Calculated properties

compound  symmetry  theory  result  experiment
Sb3As2  R-3m, rhombohedral  r²SCAN+rVV10  mean ε2 over 800–2500 nm (interband only, no Drude term) 60  -
AgPd3Ca2As4  P-4m2, tetragonal  r2SCAN  volume 19.6 Å3/atom  -
La2PtAu  Pmc21  r2SCAN  plasma frequency 3.13 eV; Fermi-surface rms average of vF 3.49 ×10⁵ m/s; ρ0λ product 19.5 ×10⁻¹⁶ Ω m²; lowest plasma frequency ωp 2.78 eV; maximum Drude plasma frequency 3.36 eV; ρ0λ along the best axis 17.2 ×10⁻¹⁶ Ω m²  -
Hg4SrF10  I4/m, tetragonal  r2SCAN  ab-plane hole mass 16 m₀; hole eff. mass (c direction) 12 m₀  -
Ni14CrW  P4/mmm, tetragonal  r2SCAN  W local moment -0.03 Bohr magnetons; Cr local moment -2.64 Bohr magnetons  -
PdLa5  Cmmm, orthorhombic  r2SCAN  optical absorption per unit volume of a small spherical particle in water between 400 and 700 nm 18 μm²/μm³; optical absorption per unit volume of a small spherical particle in water between 700 and 1350 nm 3.8 μm²/μm³  -
Sn2InSb  I-42d, tetragonal  r²SCAN+rVV10  optical absorption per unit volume of a small spherical particle in water between 400 and 700 nm 10 μm²/μm³; optical absorption per unit volume of a small spherical particle in water between 700 and 1350 nm 4.1 μm²/μm³  -
ScY3P4  Cmmm, orthorhombic  r2SCAN  mean atoms-in-molecules (AIM) charge on Y 1.85 e; mean atoms-in-molecules (AIM) charge on Sc 1.75 e; mean atoms-in-molecules (AIM) charge on P -1.82 e  -
Ga12NiLa4  Im-3m, cubic  r2SCAN  density of electronic states at εF 0.21 per eV per atom  -
Y8P4Se3S  R-3m  r2SCAN  mean atoms-in-molecules (AIM) charge on Y 1.79 e; mean atoms-in-molecules (AIM) charge on P -2.06 e; mean atoms-in-molecules (AIM) charge on Se -1.51 e; mean atoms-in-molecules (AIM) charge on S -1.57 e  -
ZrTaMn2Ir2Al2  P-4m2  r2SCAN  number of electrons in occupied 4d states per Zr atom 3.2; centre of gravity of the occupied Zr 4d states with respect to the Fermi energy -3.11 eV; number of electrons in occupied 5d states per Ta atom 4.1; centre of gravity of the occupied Ta 5d states with respect to the Fermi energy -3.32 eV; number of electrons in occupied 3d states per Mn atom 5.7; centre of gravity of the occupied Mn 3d states with respect to the Fermi energy -2.85 eV  -
anti-ThCr2Si2-type BiEr2O2  -  r2SCAN  ε′(633 nm) -0.07; imaginary part of the dielectric function at 633 nm 0.49  -
Mn2Ba2Sb2O  P63/mmc, hexagonal  HSE06  theoretical band gap 1.33 eV  band gap 0.61 eV (single crystal, transport gap)
InAu4Pd  C2/m, monoclinic  r2SCAN  E_form -0.19 eV per atom  -
SnGaAg2S4  I-4, tetragonal  r2SCAN  Fermi-level DOS including spin-orbit effects 0.24 per eV per atom  -
GeSb4S7  P21/m, monoclinic  r²SCAN+rVV10  Pugh ratio (K/G) 1.69; P-wave velocity VP 3.36 km/s; transverse acoustic velocity 1.93 km/s; vm 2.14 km/s; θ_Debye 220 K; amorphous limit of the lattice thermal conductivity 0.48 W/(m·K)  -